Calculated properties

In experiments on unstrained CdTe (F-43m), the highest zone-centre phonon is 141 cm⁻¹ (Raman scattering). PW91 predicts that zincblende CdTe (F-43m) (ε = +1.6% along [001], all other strain components zero) (remark: without LO-TO splitting) has a highest optical phonon frequency at Γ of 142 cm-1.
In experiments on GeO2 (P3221), the highest zone-centre phonon is 960 cm⁻¹ (Raman). PET-OMAD-S+D3(BJ) (machine-learned potential) predicts that α-quartz GeO2 (P3221) (remark: without LO-TO splitting) has a highest optical phonon frequency at Γ of 895 cm-1.
DFT (PBE) gives CrTaC2 (P4/mmm) (remark: without LO-TO splitting) a highest optical phonon frequency at Γ of 642 cm-1.
AM05 predicts that L12 Cu3Ag (Pm-3m) ((001)-plane biaxial strain: -2%) (remark: without LO-TO splitting) has a highest optical phonon frequency at Γ of 260 cm-1.
As measured, Si3N4 (P63/m) at ambient pressure has a highest zone-centre phonon of 1047 cm⁻¹ (Raman). SevenNet-0 (machine-learned potential) predicts that willemite-II Si3N4 (I-43d) (at 12 gigapascals) (remark: without LO-TO splitting) has a highest optical phonon frequency at Γ of 972 cm-1.
WC predicts that a 2D sheet of WTe2 (remark: without LO-TO splitting) has a highest optical phonon frequency at Γ of 244 cm-1.
r2SCAN meta-GGA predicts that RuNiSi2 (P21) (remark: without LO-TO splitting) has a highest optical phonon frequency at Γ of 439 cm-1.
vdW-DF-cx predicts that rocksalt TaC (remark: without LO-TO splitting) has a highest optical phonon frequency at Γ of 557 cm-1.
When RbCl (Fm-3m) is measured, the highest zone-centre phonon is 118 cm⁻¹ (film, far-infrared transmission). SevenNet-l3i5 (machine-learned potential) gives RbCl (Pm-3m) (+3.6% axial strain in the [110] direction) (remark: without LO-TO splitting) a highest optical phonon frequency at Γ of 98 cm-1.
DFT-LDA predicts that GaAlNP (P3m1) (+2.4% axial strain in the [11-20] direction) (remark: without LO-TO splitting) has a highest optical phonon frequency at Γ of 670 cm-1.
PET-OMAD-S (machine-learned potential) predicts that AgCuCl2 (R3m) (remark: without LO-TO splitting) has a highest optical phonon frequency at Γ of 270 cm-1.
PET-OMAD-S+D3(BJ) (machine-learned potential) gives Au5HBr4 (I4/mmm) (remark: without LO-TO splitting) a highest optical phonon frequency at Γ of 226 cm-1.
DFT-LDA gives rhombohedral LaAlO3 (R-3c) (+2.4% uniaxial strain along [1-100]) (remark: without LO-TO splitting) a highest optical phonon frequency at Γ of 761 cm-1.
Measurements on unstrained AlP (zincblende, F-43m) find a zone-centre TO phonon of 54.5 meV. DFT (PBEsol) gives zinc-blende AlP (F-43m) (on the lattice of GaP) (remark: without LO-TO splitting) a highest optical phonon frequency at Γ of 444 cm-1.
PET-OMat-S+D3(BJ) (machine-learned potential) predicts that CdCl2 (R-3m) ((0001)-plane biaxial strain: +1.5%) (remark: without LO-TO splitting) has a highest optical phonon frequency at Γ of 219 cm-1.
DFT (PBEsol) predicts that LuAgS2 (I41/amd) ((100)-plane biaxial strain: +1.6%) (remark: without LO-TO splitting) has a highest optical phonon frequency at Γ of 316 cm-1.
PET-OMat-S (machine-learned potential) predicts that Na2MgSn (P63/mmc) (remark: without LO-TO splitting) has a highest optical phonon frequency at Γ of 228 cm-1.
DFT (PBEsol) gives RuIr (P4/mmm) (+0.75% [001]/[110] shear strain) (remark: without LO-TO splitting) a highest optical phonon frequency at Γ of 181 cm-1.
MACE-MPA-0 (machine-learned potential) predicts that Si2CO6 (C222) (remark: without LO-TO splitting) has a highest optical phonon frequency at Γ of 1206 cm-1.
SevenNet-l3i5 (machine-learned potential) predicts that MgCdSnGeO6 (R3) (remark: without LO-TO splitting) has a highest optical phonon frequency at Γ of 626 cm-1.
DFT (PBEsol) predicts that Cd3GaN (Pm-3m) (on the lattice of Zn3GaN) (remark: without LO-TO splitting) has a highest optical phonon frequency at Γ of 673 cm-1.
DFT (PBEsol) gives alpha-Ti (remark: without LO-TO splitting) a highest optical phonon frequency at Γ of 192 cm-1.
DFT (PBEsol) predicts that MgInAlO4 (R3m) (-1% axial strain in the [1-100] direction) (remark: without LO-TO splitting) has a highest optical phonon frequency at Γ of 700 cm-1.
DFT (PBE) predicts that ordered Ge0.25Si0.75O2 (Cmmm) ((010)-plane biaxial strain: +1.5%) (remark: without LO-TO splitting) has a highest optical phonon frequency at Γ of 855 cm-1.